First-principles data

## HfSiC2 [Pm]
DFT-LDA results
calculated smallest direct gap: 0.651 eV

## WTe2, atomically thin sheet
optB88-vdW results
calculated smallest direct gap: 0.930 eV

## Hf2SnO6 [P-3m1]
DFT (PBEsol) results
calculated smallest direct gap: 3.047 eV

## cooperite (PtS)
GW (G0W0 from PBE) results
calculated smallest direct gap: 1.335 eV
experiment: band gap = 0.64 eV (tetragonal, B17, polycrystal, thermal gap, p-type)

## RbCl [Fm-3m], on the lattice of KCl
DFT-LDA results
calculated smallest direct gap: 5.270 eV
experiment: unstrained RbCl (rocksalt, Fm-3m): band gap = 8.2 eV (80 K, direct, Γ15(3/2)-Γ1 interband threshold, optical absorption)

## cubic NbNaO3
HSE06@PBE results
calculated smallest direct gap: 4.350 eV
experiment: NbNaO3 (Pbcm): smallest direct gap = 4.45 eV (295 K, spectroscopic ellipsometry)

## PbZrSrBaO6 [#47]
rVV10+U results
calculated smallest direct gap: 1.691 eV

## ZrGeHf2O8 [#143], P = 8 GPa
HSE06@PBE results
calculated smallest direct gap: 6.056 eV

## ZnMgTe2O8 [#3]
RPBE results
calculated smallest direct gap: 1.381 eV

## B3N2P [#187]
rev-vdW-DF2 results
calculated smallest direct gap: 0.200 eV

## HgZn2CdSe2Te2 [#35], +4.5% shear deformation between [010] and [100]
LAK results
calculated smallest direct gap: 0.750 eV

## InAlP2 [P-4m2], +0.5% biaxial strain in the (001) plane
GW (G0W0 from PBE) results
calculated smallest direct gap: 2.261 eV
experiment: Al0.5In0.5P (alloy, F-43m): smallest direct gap = 2.69 eV (film, 5 K)

## PbSi7C8 [#156]
HSE06@PBE results
calculated smallest direct gap: 1.654 eV

## ordered Sc0.5In0.5N [#166]
HSE06 hybrid DFT results
calculated smallest direct gap: 2.672 eV

## low cristobalite (SiO2)
DFT (PBEsol) results
calculated smallest direct gap: 5.588 eV
experiment: SiO2 (P42/mnm): optical gap = 8.75 eV (single crystal, 290 K, optical absorption threshold)

## ZnCdMgO3 [#8], P = 8 GPa
DFT (PBEsol) results
calculated smallest direct gap: 0.876 eV

## anti-Ruddlesden–Popper Ba4As2O, (100)-plane biaxial strain: +2.4%
HSE06@PBE results
calculated smallest direct gap: 1.251 eV

## Ag2BaSe2 [#139], (001)-plane biaxial strain: -2%
HSE06@PBE results
calculated smallest direct gap: 1.698 eV

## TiO2 [#137]
optB88-vdW results
calculated smallest direct gap: 2.446 eV
experiment: TiO2 (anatase, I41/amd): smallest direct gap = 3.98 eV (experiment quoted from earlier work)

## GeSnS2Se2, atomically thin sheet, uniaxially strained by -1.2% along a shortest lattice vector
GLLB-SC results
calculated smallest direct gap: 1.104 eV

## full-Heusler AlFe2Nb [#225], (001)-plane biaxial strain: +1.5%
GLLB-SC results
calculated smallest direct gap: 0.601 eV

## W2MoO9 [Cmmm], +3% biaxial strain in the (001) plane
DFT (PBEsol) results
calculated smallest direct gap: 0.786 eV

## zinc blende AlAs [#216], P = 2 GPa
GW (G0W0 from LDA) results
calculated smallest direct gap: 2.554 eV
experiment: AlAs (zincblende, F-43m) at ambient pressure: smallest direct gap = 3.14 eV (300 K, transmission)

## CaCdZnS3 [P3m1], -2% biaxial strain in the (0001) plane
DFT (PBE) results
calculated smallest direct gap: 1.539 eV

## 4H-SiC, P = 6 GPa
r2SCAN meta-GGA results
calculated smallest direct gap: 3.808 eV
experiment: SiC (3C, F-43m) at ambient pressure: smallest direct gap = 5.8 eV (X5v-X1c critical point transition, assigned with band calculation, reflectivity)

## AlCoO3 [#148]
GW (G0W0 from PBE) results
calculated smallest direct gap: 2.345 eV

## ordered GeS0.125Se0.875 [#6], -1.2% [010] uniaxial strain
HSE06@PBE results
calculated smallest direct gap: 1.311 eV

## HfGe5N8 [#166]
PBE0 results
calculated smallest direct gap: 3.222 eV

## Pt2SnS2Te3Se, atomically thin sheet, uniaxially strained by +2.4% along a shortest lattice vector
PBE0@PBE results
calculated smallest direct gap: 2.481 eV

## CdZn5O6 [P3m1]
HSE06@PBE results
calculated smallest direct gap: 1.780 eV

## GaBN2 [P-62m]
vdW-DF results
calculated smallest direct gap: 2.377 eV

## HgBaF2Cl2 [#166]
DFT (PBEsol) results
calculated smallest direct gap: 2.385 eV